According to DFT-LDA, a (100) slab of CaNiCN (slab thickness of about 9 Å, surface indexed in the ordered cell) has a workfunction of 3.2 eV. According to DFT (PBEsol), the (10-10) surface of MnHfSb2 (space group P-3m1) (3.4 Å film) has a magnetic moment of 0.8 μ_B/atom. According to DFT (PBEsol), an intermetallic Ti4Fe5Al(110) slab (space group P4/mmm) (t_film = 4.1 Å) (remark: doubtful) has a workfunction of 4.3 eV. According to SG4, a (100)-oriented surface of dizirconium silicide (Zr2Si) (space group I4/mmm) (t_film = 7.7 Å) has an electronic DOS in a window of about ±0.2 eV centered on the Fermi energy of 1.177 states/eV per atom. According to r2SCAN meta-GGA, a Cl substitutional on I (ClI) in CsH2I (space group Pmmn) (on 1 of 8 sublattice sites) has a ΔE_sub of -0.6 eV. At the r²SCAN+rVV10 level, Ni substituting for Cr in AgCrTiS4 (space group P2/m) (1 in 4) shows a total spin magnetic moment of the cell of 10 Bohr magnetons and a maximum atom-resolved spin moment of 2.786 Bohr magnetons. At the DFT-LDA level, an intermetallic Fe3Pt2Ni(110) slab (space group P4/mmm) (t_film = 7.5 Å) (remark: doubtful: it includes the strain energy of another functional's geometry) shows a surface energy per unit area of 3.0 J m⁻². At the r²SCAN+D3(BJ) level, NbTa7Mo (space group Imm2) shows an electronic DOS in a window of about ±0.4 eV centered on the Fermi energy of 1.142 states/eV per atom and a ΔE_mix vs. I4/mmm NbMo8 and I4/mmm NbTa8 of -41.38 meV atom⁻¹. At the optPBE-vdW level, intermetallic W2MoAl8 (space group C2/m) (remark: doubtful: the average over energy may be far from the value at the Fermi level itself, and can even change the other way) shows an electronic DOS in a window of about ±0.4 eV centered on the Fermi energy of 0.221 states/eV per atom. According to r2SCAN meta-GGA, Zr4GaSi (space group P4/mcc) has an electronic DOS in a window of about ±0.4 eV centered on the Fermi energy of 0.762 states/eV per atom. At the r2SCAN meta-GGA level, Mo3WS6 (space group Pm) shows an atomic volume of 17 Å³/atom. At the optB88-vdW level, a two-dimensional crystal of NbPtS2Se2 (space group Pm) (number of layers: 2) shows an electronic DOS in a window of about ±0.2 eV centered on the Fermi energy of 0.548 states/eV per atom. According to HSE06 hybrid DFT, Li2CaMgBr6 (lithium calcium magnesium bromide) (space group R3) has an atomic volume of 26 Å³/atom. According to r²SCAN+D3(BJ), Ta2ZnBr5Cl (space group Cm) has a density of 6.729 g/cm^3, a nearest-neighbor distance averaged over all atoms of 2.548 Å, a unit-cell parameter a of 14.52 Å, a unit-cell parameter b of 3.519 Å, a c of 8.943 Å and a conventional-cell β of 111.3 degrees. At the r2SCAN meta-GGA level, PtPd5 (space group P-6m2) shows an electronic DOS in a window of about ±0.4 eV centered on the Fermi energy of 1.770 states/eV per atom. At the r2SCAN meta-GGA level, a Nb substitutional on vanadium (Nb_V) in intermetallic VFe4Au (space group F-43m) (on 1 of 4 sublattice sites) (remark: doubtful) shows an electronic DOS in a window of about ±0.4 eV centered on the Fermi energy of 0.607 states/eV per atom, a near-E_F spin polarization of -42.68 %, a total spin magnetic moment of the cell of 31.16 Bohr magnetons and a maximum atom-resolved spin moment of 2.659 Bohr magnetons. At the HISS level, an ordered ScTe0.5Se0.5(10-10) slab (space group R-3m) (t_film = 11.4 Å) shows a computed bandgap energy of 0.0 eV. At the rMS-RPBEl level, Rb2MnF5 (rubidium manganese fluoride) (space group P4/mmm) shows a computed largest eigenvalue gap in the neighborhood of the Fermi level of 1.548 eV and a computed HOMO-LUMO gap of 1.548 eV. According to r2SCAN meta-GGA, HfCoSi (hafnium cobalt silicide) (space group I4/mmm) has an atomic volume of 14 Å³/atom. According to r2SCAN meta-GGA, a Ru substitutional on Mn (RuMn) (site 1 of 3) in Li7Mn5O12 (lithium manganese oxide) (space group P2/m) (on 1 of 10 sublattice sites) (remark: doubtful) has a ΔE_sub of 2.8 eV. At the r2SCAN meta-GGA level, a Nb substitutional on Ti (NbTi) (site 1 of 3) in Li4Ti5O12 (lithium titanium oxide) (space group C2/c) (on 1 of 10 sublattice sites) shows a computed largest eigenvalue gap in the neighborhood of the Fermi level of 3.160 eV and a computed HOMO-LUMO gap of 0.000 eV. As measured, Li4Ti5O12 (alloy, Fd-3m) has a band gap of 3.14 eV (film, 295 K, spectroscopic ellipsometry). At the DFT (PBEsol) level, the (11-20) surface of RbScTe2 (space group R-3m) (8.5 Å film) shows an electron affinity (EA) of 3.1 eV. According to HSE06 hybrid DFT, the (100) surface of TlSe-type InGaSe2 (space group I4/mcm) (12.2 Å film) has a workfunction of 5.3 eV. According to r2SCAN meta-GGA, intermetallic NiCu4 (space group I4/mmm) has an electronic DOS in a window of about ±0.2 eV centered on the Fermi energy of 0.473 states/eV per atom.